Calculated properties

When Rh5B4 (P63/mmc) is calculated with WC, the density of states within about 0.4 eV of the Fermi level is 0.328 states/eV per atom. When ordered Hf0.5Ti0.5Si (Pmmm) is calculated with r2SCAN, the formation energy is -0.46 eV per atom. We ran PBE on ordered Mg0.5Zn0.5O (P-4m2) ((001) plane strained biaxially by +1.5%, remaining dimensions unchanged) (remark: without LO-TO splitting) and found that its highest zone-center phonon frequency is 491 cm⁻¹. When Al4PAs2Sb (Pmm2) is calculated with PBEsol, the mean electron effective mass is 0.27 electron masses. We ran RPBE on alpha-nickel(II) sulfide (P63/mmc) (under biaxial strain of -1% in the (0001) plane) and found that its lowest optical phonon at the zone centre (negative if imaginary) is 94.81 cm⁻¹. When B2 RuAl (Pm-3m) is calculated with TPSS, the density of states within about 0.2 eV of the Fermi level is 0.781 states/eV per atom and the mean Fermi velocity is 5.614 10⁵ m/s. We ran PBEsol on Cs2LiInBr6 (Fm-3m) (under an applied pressure of 1.5 GPa) and found that its volume is 29.6 Å³ per atom. We ran r2SCAN on B2 TiRu (under biaxial strain of +3.6% in the (111) plane) and found that its lowest optical phonon at the zone centre (negative if imaginary) is 201.2 cm⁻¹. We ran GLLB-SC on lead titanate (Amm2) (lattice parameters set to PbZrO3 values) and found that its mean electron effective mass is 1.65 electron masses. When WMo3S8 (Cmcm) is calculated with PBE+D3(BJ), the hole mass (harmonic mean over directions) is 0.700 m_e and the energy relative to the Pmm2 order is -0.568 meV/atom. When In2GaAlN4 (Pm) is calculated with r2SCAN, the calculated band gap is 1.17 eV. When SnHgSeTe (Pmm2) (uniaxial strain ∥ [010]: +4.5%) is calculated with LDA (VWN), the calculated band gap is 0.00 eV. When CdCl2-type nickel chloride (R-3m) ((0001) plane strained biaxially by +2%, remaining dimensions unchanged) is calculated with rev-vdW-DF2 (remark: without LO-TO splitting), the highest zone-center phonon frequency is 254 cm⁻¹. We ran r2SCAN+rVV10 on GaB5N3As3 (P3m1) (under an applied pressure of 4.5 GPa) and found that its lattice constant a is 2.848 Å, its lattice constant c is 17.72 Å, its density is 5.211 g/cm³, its mean distance to the nearest neighbour is 1.774 Å and its mean distance from the As site to its first shell of neighbours is 1.954 Å. When unstrained BN (F-43m) is measured, the volume is 5.91 Å³/atom (diffraction). We ran MACE-MPA-0+D3(BJ) (machine-learned potential) on BN (F-43m) (+2.4% uniaxial strain along [110]) and found that its volume is 6.0 Å³ per atom. We ran PET-OMAD-S (machine-learned potential) on TiWO5 (I4mm) (under an applied pressure of 4 GPa) and found that its volume is 16.9 Å³ per atom. We ran PBEsol on SiSn (I-4m2) and found that its formation energy is 0.27 eV per atom. We ran PBE on AgIn (Pm-3m) and found that its density of states within about 0.2 eV of the Fermi level is 0.395 states/eV per atom, its mean Fermi velocity is 12.10 10⁵ m/s and its energy relative to the P4mm structure is 22.05 meV/atom. When Ca3BN2Br3 (R32) is calculated with LDA, the calculated smallest direct gap is 3.354 eV. We ran SCAN on an ultrathin sheet of WSSe (remark: doubtful) and found that its ionization potential is 6.00 eV. When LiAg3Al4O8 (C2) is calculated with HSEsol, the calculated band gap is 2.75 eV. In the lab, KI (Fm-3m) shows a bulk modulus of 11.7 GPa (NaCl structure, 298 K, adiabatic). When KI (Fm-3m) is calculated with PBE, the bulk modulus is 11 GPa. When ScTiN2 (P4/mmm) is calculated with RPBE, the calculated band gap is 0.00 eV. When CdMnTe2 (Cm) (+0.75% shear deformation between [100] and [010]) is calculated with PBEsol, the net magnetic moment is 0.00 μB per atom.